Formula, Space group, System, experimental value, Method, Remark, Result
PbMn2I6, "C2/m, no. 12", -, -, DFT-HSE06, -, net magnetization 1.11 Bohr magnetons per atom
RbZnAs, "P-6m2, no. 187", -, -, DFT-PBEsol, -, formation energy from the elements -0.42 eV per atom
MgAg2SnSe4, "P-42m, no. 111", under uniaxial strain of +3% in the [001] direction, -, DFT-r2SCAN, -, strain averaged over the two transverse directions -1.233 %
ordered Zn0.25Cd0.75Se, "P-43m, no. 215", -, -, DFT-r2SCAN, -, volume per atom 27.2 Å^3/atom
Sr2AlVO6, Fm-3m, -, -, DFT-r2SCAN, -, formation energy from the elements -3.17 eV per atom
bct In, -, under uniaxial strain of -2% in the [001] direction, unstrained In (I4/mmm): plasma energy 10.9 eV (unrestricted Drude plus two-Lorentz fit), PBEsol+D3(BJ), -, "mean density of states in a window of roughly ±0.2 eV centred on E_F 0.431 states/eV per atom; mean carrier speed at the Fermi energy 15.43 10⁵ m/s; Drude ħω_p (rms average over x, y and z) 11.16 eV; in-plane Drude plasma frequency 11.13 eV; bare c-axis plasma frequency ω_p,c 11.21 eV; direction-averaged ρλ 6.471 10⁻¹⁶ Ω m²"
CaGe3S4, "Pm, no. 6", (010)-plane biaxial strain: -1.2%, -, r2SCAN+rVV10, doubtful: this method may have relaxed the cell to another structure than the given one, volume per atom 20.4 Å^3/atom
W2MoGeC4, P3m1, +1% biaxial strain in the (11-20) plane, -, DFT-HSE06, -, mean density of states in a window of roughly ±0.2 eV centred on E_F 0.322 states/eV per atom; E(ε) − E(0) 2.800 meV/atom; mean in-plane normal stress in the tension-positive convention 3.848 GPa
LaYTa2O8, "P2, no. 3", -, -, DFT-r2SCAN, -, minimum first-shell coordination distance d_min of Ta 1.864 Å; first-shell Ta bond distance (max.) 2.228 Å
Mg4TeSe3, Pm-3m, -, -, DFT-PBEsol, doubtful, mean high-frequency relative permittivity 7.243; orientationally averaged refractive index in the long-wavelength limit 2.691
Na2CdSnBr6, "R3, no. 146", -, -, DFT-PBEsol, -, frequency of the lowest Γ-point optical mode (negative values denote imaginary frequencies) 45.26 cm⁻¹; mean high-frequency relative permittivity 4.435; orientationally averaged refractive index in the long-wavelength limit 2.106
HfSeH2, "R-3m, no. 166", "biaxially strained by -3% in the (0001) plane, cell otherwise fixed", -, r2SCAN+D3(BJ), -, frequency of the lowest Γ-point optical mode (negative values denote imaginary frequencies) 50.48 cm⁻¹
Hg4SSe2Te, "C2/m, no. 12", -, -, DFT-r2SCAN, -, frequency of the lowest Γ-point optical mode (negative values denote imaginary frequencies) -83.56 cm⁻¹
CsRbCd2P2, "P4mm, no. 99", -, -, DFT-r2SCAN, -, mass density 4.814 g/cm³; avg. NN distance r_NN 2.995 Å; a-axis lattice constant 4.545 Å; c-axis lattice parameter 8.434 Å; average distance from the P site to its 4 nearest neighbors 2.738 Å
RbKSe, "F-43m, no. 216", -, -, HSE06+BSE, -, binding energy of the lowest Q = 0 exciton 0.623 eV; spectral position of the lowest-energy bright exciton 2.429 eV
HfSnO4, "Cmmm, no. 65", pressurized to 9 GPa, -, PET-MAD-S 1.6 (machine-learned potential), -, volume per atom 11.9 Å^3/atom